## PbSnO$_3$ (lead metastannate) (space group R-3)
hybrid DFT (HSE06) results
calculated smallest direct gap: 4.422 eV
observed: PbSnO3 (Fd-3m): band gap = 2.8 eV (powder, UV-vis diffuse reflectance)